Crystal  Space group  Case  Theory  Remark  Result  lab value
trigonal Ru4PtNi  P3m1  -  PBEsol  -  E_form 0.08 eV per atom  -
triclinic C4H12F4O2S2Sn2  P-1  under 4.5 GPa pressure  r2SCAN+D3(BJ)  -  mean atomic volume 9.4 A^3/atom  C4H12F4O2S2Sn2 (P-1) at ambient pressure: volume = 11.90 Å³/atom (100 K, diffraction)
A15 Ta3Au  Pm-3n  uniaxial strain ε = +1.2% along [110]  EAM (force field)  -  mean atomic volume 19.0 A^3/atom  unstrained Ta3Au (Pm-3n): volume = 17.78 Å³/atom (diffraction)
tetragonal Ni4Rh  I4/m  -  SevenNet-l3i5 (machine-learned potential)  -  elastic stiffness c44 106.5 GPa; isotropic Poisson ratio (VRH) 0.352; longitudinal sound velocity vl (polycrystalline) 5.955 km/s; shear sound speed (polycrystalline) 2.847 km/s; Debye characteristic temperature from elastic data 419.9 K  -
orthorhombic Cu3AgTiTe4  I222  (001) biaxial strain, ε = -1.6%  PET-OMAD-S (machine-learned potential)  -  mean atomic volume 23.9 A^3/atom  -
CsRbLi2SiO4  P-1  -  PBEsol  -  mh* (harmonic average over directions) 3.596 m_e  -
orthorhombic In3GaAl2As6  C222  cell parameters taken from In3GaAl2Sb6  r2SCAN  -  average nearest-neighbour interatomic distance 2.717 angstrom; mean distance between the arsenic site and the 4 closest atoms 2.755 angstrom  -
rhombohedral PtAl  R-3m  cell parameters taken from PtCu  r2SCAN  -  elastic stiffness c13 167.7 GPa; elastic stiffness c33 404.9 GPa; elastic stiffness c44 69.49 GPa; isotropic Poisson ratio (VRH) 0.338; longitudinal sound velocity vl (polycrystalline) 5.545 km/s; shear sound speed (polycrystalline) 2.743 km/s  -
trigonal NbGe2O6  P-31m  -  r2SCAN  -  E_form -2.11 eV per atom  -
tetragonal Cs2HI  P4/mbm  (001) biaxial strain, ε = -0.5%  MS2  -  mh* (harmonic average over directions) 3.612 m_e; strain energy 0.169 meV per atom; ⟨σ∥⟩ (tension positive) -0.112 GPa  -
hexagonal SrPtSb  P63/mmc  -  HSE06  -  mean atomic volume 27.4 A^3/atom  -
LaY4  I4/m  -  HSE06  -  B0 35 GPa  -
rhombohedral calcium metastannate  R-3  (0001) biaxial strain, ε = -1.5%  TPSSh  -  theoretical electronic band gap 4.47 eV  unstrained CaSnO3 (R-3): band gap = 4.4 eV (powder, optical absorption)
Mo3C  Pnma  -  LDA  -  density of states within about 0.4 eV of the Fermi energy 0.596 states/eV per atom  -
Ga6AlN3As4  Imm2  -  r2SCAN  -  mean atomic volume 17.2 A^3/atom  -
tetragonal Al2GeSe  I-42d  ε_biax = -2.4% in the (001) plane, all other strains zero  DD-r2SCANH  -  theoretical electronic band gap 1.77 eV  -
trigonal CaMgCo2Si2  P-3m1  under 3 GPa pressure  PBEsol  -  total magnetic moment per atom 0.08 μB/atom  -
orthorhombic Hf2ZrNi4Ge2Si2  Immm  -  HSE06  -  theoretical electronic band gap 0.00 eV  -
hexagonal CrSnO2  P63/mmc  ferromagnetic alignment  PBEsol  -  unit cell dimension a 3.048 angstrom; c-axis length 13.05 angstrom; theoretical density 6.411 g/cc; average nearest-neighbour interatomic distance 2.080 angstrom  -
monoclinic Sr2MgPb3  Cm  -  PET-OMat-S (machine-learned potential)  -  E_form -0.39 eV per atom  -
triclinic C42H24N16Se2  P-1  -  rVV10  -  E_form 0.09 eV per atom  -
tetragonal MnPd5P  P4/mmm  -  r2SCAN  -  total magnetic moment per atom 0.66 μB/atom  saturation moment per atom = 0.5714 μB (anti-CeCoIn5-type tetragonal, powder, 2 K, isothermal magnetization)
orthorhombic V4CoNi3Si4  Pmm2  -  PBEsol  -  density of states within about 0.4 eV of the Fermi energy 0.665 states/eV per atom; shear modulus (VRH average) 66.27 GPa; modulus of elasticity (Hill average) 177.7 GPa; isotropic Poisson ratio (VRH) 0.341; longitudinal sound velocity vl (polycrystalline) 6.905 km/s; shear sound speed (polycrystalline) 3.392 km/s  -
NaCaP  F-43m  -  N12  without LO-TO splitting  highest Γ-point phonon frequency 231 cm-1  -
RbCdBiBr6  P312  -  r2SCAN  -  E_form -1.30 eV per atom  -
tetragonal CuCd2InSe4  I-42m  -  PET-OMAD-S+D3(BJ) (machine-learned potential)  -  elastic stiffness c44 24.53 GPa; isotropic Poisson ratio (VRH) 0.376; longitudinal sound velocity vl (polycrystalline) 3.751 km/s; shear sound speed (polycrystalline) 1.673 km/s; Debye characteristic temperature from elastic data 191.8 K  -
cubic MgMnRh2  Fm-3m  -  r2SCAN-L  not the ground state  mean atomic volume 14.4 A^3/atom  -
rhombohedral Sc4AgGa2In  R-3m  -  PET-OMat-S (machine-learned potential)  -  mean atomic volume 20.3 A^3/atom  -
cubic Ca3CoO  Pm-3m  -  r2SCAN  doubtful  total magnetic moment per atom 0.15 μB/atom  -
6R-tantalum(IV) selenide  R3m  -  HSE06+D3(BJ)  -  density of states within about 0.2 eV of the Fermi energy 0.437 states/eV per atom  -
rhombohedral Ba2IrAu  R3m  -  LDA  doubtful: it includes the strain energy of another functional's geometry  E_form -0.26 eV per atom  -
monoclinic BaMg2Si2O7  C2/c  +2% strain along the [100] axis, no transverse cell relaxation  DD-r2SCANH  -  theoretical electronic band gap 8.48 eV  -